Formula; Symmetry; System; experiment; Method; Remark; Result
ordered In0.5Al0.5As0.5Sb0.25P0.25; P1, #1; P1 order with 56% unlike pairs; -; DFT-PBEsol; doubtful: it includes the strain energy of another functional's geometry; formation energy per atom -0.2 eV atom⁻¹
Ga4HfV; Pmmm, #47; -; -; PET-OMat-S (machine-learned potential); -; formation energy per atom -0.1 eV atom⁻¹
Fe2LaP2; I4/mmm, #139; -; -; RPBE; -; volume per atom 16 Å³ per atom
molybdenum(IV) oxide (MoO2); -; two-dimensional structure; -; DFT-PBE; -; mean 2D Young's modulus 202.6 N/m
Cd3ZnSSe3; Cm; +2% biaxial strain in the (001) plane; -; DFT-PBE; -; volume per atom 28 Å³ per atom
Li2Se2Ta; P-4m2, #115; -; -; DFT-PBEsol; -; volume per atom 20 Å³ per atom
C2SiTi; P-4m2, #115; -; -; DFT-PBE; -; lowest q = 0 optical phonon frequency ν_opt (minus sign if imaginary) 260.2 cm⁻¹
CoCuNb; Imma, #74; +0.8% biaxial strain in the (001) plane; -; DFT-PBEsol; -; "a 4.716 Å; b-axis length 4.881 Å; c-axis lattice parameter 6.699 Å; density 9.277 g cm⁻³; nearest-neighbor distance averaged over all atoms 2.505 Å; minimum first-shell coordination distance d_min of Cu 2.358 Å"
ordered NiGe0.5Si0.5; Pmc21, #26; -; -; PET-OMat-S (machine-learned potential); -; lowest q = 0 optical phonon frequency ν_opt (minus sign if imaginary) 122.0 cm⁻¹
AgS2Zr; R3m, #160; -; -; DFT-PBE; -; "mean density of states in a window of roughly ±0.2 eV centred on E_F 0.418 states/eV per atom; average Fermi velocity 4.555 10⁵ m/s"
ordered Ba0.5Ca0.5TiO3; P4/mmm, #123; +1% uniaxial strain along [001]; -; PET-OMAD-S (machine-learned potential); -; volume per atom 12 Å³ per atom
Ti6VSiC4; P-6m2; -; -; DFT-PBEsol; -; formation energy per atom -0.7 eV atom⁻¹
chromium orthoniobate (CrNbO4); Cmmm, #65; spins alternating (001) planes; CrNbO4 (alloy, P42/mnm): band gap = 2.39 eV (UV-vis diffuse reflectance); DFT (r2SCAN); -; calculated energy band gap 0.8 eV
InLiOTe; Pmm2, #25; -2.25% biaxial strain in the (001) plane, other dimensions held; -; DFT-PBEsol; -; "mean density of states in a window of roughly ±0.2 eV centred on E_F 0.256 states/eV per atom; average Fermi velocity 4.943 10⁵ m/s; energy relative to the unstrained structure 7.345 meV per atom; average in-plane stress (tensile positive) -2.586 GPa"
In2NV3; P4132, #213; -; -; DFT-PBEsol; -; formation energy per atom -0.2 eV atom⁻¹
CoNiSi8V2; R3m, #160; -; -; DFT (r2SCAN); -; calculated energy band gap 0.0 eV